Ba4B2ON4 (Cmce): theory against experiment

Volume. Experiment gives 19.11 Å³/atom (diffraction). Calculations give 19.2 Å³/atom with r²SCAN.